Crystal; Symmetry; Method; Modulus of rigidity (G) [GPa]; Modulus of elasticity [GPa]; lab value
Fe₆CoSi; No. 123; DFT-r2SCAN; 86; 224; -
MnFe₂Ga₃; No. 12; DFT-r2SCAN; 64; 165; -
HfFe; Pm-3m; DFT-r2SCAN; 85; 216; -
Mn₂VGa; No. 225; DFT-r2SCAN; 67; 165; -
Zr3TaGa2N2; P3m1; DFT-r2SCAN; 91; 230; -
V₂GeN; No. 194; DFT-r2SCAN; 84; 215; -
ZnAl2Se2S2; C2; DFT-r2SCAN; 29; 73; -
AuBe; No. 198; DFT-r2SCAN; 49; 134; -
Li₂SrCl₄; No. 122; DFT-r2SCAN; 11; 30; -
ε-NbN; No. 194; DFT-r2SCAN; 61; 170; "NbN (hexagonal epsilon, P63/mmc): shear modulus = 201 GPa (ceramic, 300 K, ultrasonic measurements); NbN (ε, hexagonal, P63/mmc): Young's modulus = 483.4 GPa"
SnV3O9; Cc; r2SCAN+U; 26; 63; -
Y₃Zr₂N₄; No. 164; DFT-r2SCAN; 76; 194; -
SrTe₃O₈; No. 84; DFT-r2SCAN; 30; 81; -
full-Heusler Co₂TiSi; -; DFT-r2SCAN; 117; 298; -
Fe₂Co₃Ge; No. 164; DFT-r2SCAN; 108; 274; -
Cd₃Ga₂Se₆; No. 146; r2SCAN+rVV10; 15; 41; -
NaSrP3O9; P-1; r2SCAN+rVV10; 29; 76; -
Zr₃Fe; No. 63; DFT-PBEsol; 38; 102; -
tetradymite-type Sb₂Te₂Se; -; r2SCAN+rVV10; 20; 49; -
Li₂Ni₃Zn₄; No. 164; DFT-PBEsol; 41; 110; -
Hf₃Te₂; No. 139; r2SCAN+rVV10; 38; 94; -
HfMoN; No. 129; DFT-r2SCAN; 157; 394; -
Ti₄Ir₃; No. 139; DFT-r2SCAN; 85; 225; -
NaCu₃Ni₄O₁₂; No. 204; DFT-r2SCAN; 91; 239; -